Computed values

When MgSiB3 (space group P-3m1) is calculated with hybrid DFT (HSE06), the calculated lowest direct bandgap is 2.32 eV. When the lanthanum palladium oxide La2Pd2O7 (space group Fd-3m, #227) is calculated with hybrid DFT (HSE06), the calculated lowest direct bandgap is 2.53 eV and the calculated Eg (with SOC) is 2.03 eV. When the gold rhenium oxide AuReO4 (space group Cmcm, #63) is calculated with hybrid DFT (HSE06), the calculated lowest direct bandgap is 3.41 eV. When Al2SiTe (space group I-42d, #122) is calculated with HSE06+D3, the calculated lowest direct bandgap is 1.51 eV, the calculated Eg (with SOC) is 1.39 eV, the ρ is 3.43 g/cm3 and the energy relative to the most stable decomposition products is 70 meV atom⁻¹. We ran hybrid DFT (HSE06) on CuTa2O6 (space group P21/c) and found that its calculated lowest direct bandgap is 3.52 eV, its ρ is 8.42 g/cm3 and its energy relative to the most stable decomposition products is 22 meV atom⁻¹. We ran hybrid DFT (HSE06) on EuInCl3 (space group Cmcm) and found that its calculated lowest direct bandgap is 2.32 eV. We ran hybrid DFT (HSE06) on the rubidium tin telluride Rb4Sn2Te7 (space group C2, #5) and found that its calculated lowest direct bandgap is 1.79 eV. When Ag4HgGe2S7 (space group Cc, #9) is calculated with hybrid DFT (HSE06), the calculated lowest direct bandgap is 1.65 eV, the ρ is 5.15 g/cm3 and the energy relative to the most stable decomposition products is 2 meV atom⁻¹. In the lab, it shows a density of 5.321 g/cm³ (monoclinic, X-ray density). We ran hybrid DFT (HSE06) on Ag4Be8Si3O16 (space group P-3m1, #164) and found that its calculated lowest direct bandgap is 3.11 eV, its calculated Eg (with SOC) is 3.10 eV, its ρ is 5.13 g/cm3 and its energy relative to the most stable decomposition products is 172 meV atom⁻¹. We ran hybrid DFT (HSE06) on RbCu2NbSe2S2 (space group P-4) and found that its calculated lowest direct bandgap is 2.66 eV. When the calcium palladium telluride CaPdTe (space group F-43m, #216) is calculated with hybrid DFT (HSE06), the calculated lowest direct bandgap is 0.87 eV. We ran hybrid DFT (HSE06) on the lanthanum iridium oxide La7IrO12 (space group R-3, #148) and found that its calculated lowest direct bandgap is 4.21 eV, its calculated Eg (with SOC) is 3.94 eV, its ρ is 6.81 g/cm3 and its energy relative to the most stable decomposition products is -19 meV atom⁻¹. We ran hybrid DFT (HSE06) on the copper zinc scandium oxide CuZn2ScO4 (space group P-3m1, #164) and found that its calculated lowest direct bandgap is 3.52 eV. We ran hybrid DFT (HSE06) on diindium triselenide (space group Cc, #9) and found that its calculated lowest direct bandgap is 1.48 eV and its calculated Eg (with SOC) is 1.42 eV. Experimentally, In2Se3 (alpha (3R), rhombohedral layered, R3m) has a band gap of 1.25 eV (300 K, scanning tunnelling spectroscopy). Experimentally, In2Se3 (phase not stated) has a smallest direct gap of 1.42 eV (direct). When KTl3(SeO3)2 (space group C2/m, #12) is calculated with hybrid DFT (HSE06), the calculated lowest direct bandgap is 3.76 eV, the ρ is 6.02 g/cm3 and the energy relative to the most stable decomposition products is 22 meV atom⁻¹. When Al3H4F5 (space group C2/c, #15) is calculated with hybrid DFT (HSE06), the calculated lowest direct bandgap is 3.81 eV, the ρ is 2.38 g/cm3 and the energy relative to the most stable decomposition products is 44 meV atom⁻¹. When the gallium aluminum sulfide GaAlS3 (space group R3m, #160) is calculated with hybrid DFT (HSE06), the calculated lowest direct bandgap is 3.29 eV. When Lu3AsSe3 (space group I4132, #214) is calculated with hybrid DFT (HSE06), the calculated lowest direct bandgap is 1.06 eV and the calculated Eg (with SOC) is 0.90 eV. When LuCuO2 (space group R-3m) is calculated with r2SCAN+U+rVV10, the calculated lowest direct bandgap is 3.45 eV. We ran hybrid DFT (HSE06) on SiP (space group P4/m) and found that its calculated lowest direct bandgap is 2.08 eV. When SiP (Cmc21) is measured, the band gap is 1.71 eV. When Tl3Y5O12 (space group R-3) is calculated with hybrid DFT (HSE06), the calculated lowest direct bandgap is 2.89 eV, the ρ is 7.00 g/cm3 and the energy relative to the most stable decomposition products is 26 meV atom⁻¹. We ran hybrid DFT (HSE06) on the barium iridium oxide Ba7Ir2O13 (space group P-1, #2) and found that its calculated lowest direct bandgap is 2.12 eV. We ran hybrid DFT (HSE06) on Be4Si3BC3N (space group R3m, #160) and found that its calculated lowest direct bandgap is 4.07 eV. When the strontium bismuth telluride Sr4Bi2Te (space group I-42d, #122) is calculated with r2SCANh, the calculated lowest direct bandgap is 1.85 eV, the calculated Eg (with SOC) is 1.38 eV, the ρ is 5.76 g/cm3 and the energy relative to the most stable decomposition products is -16 meV atom⁻¹.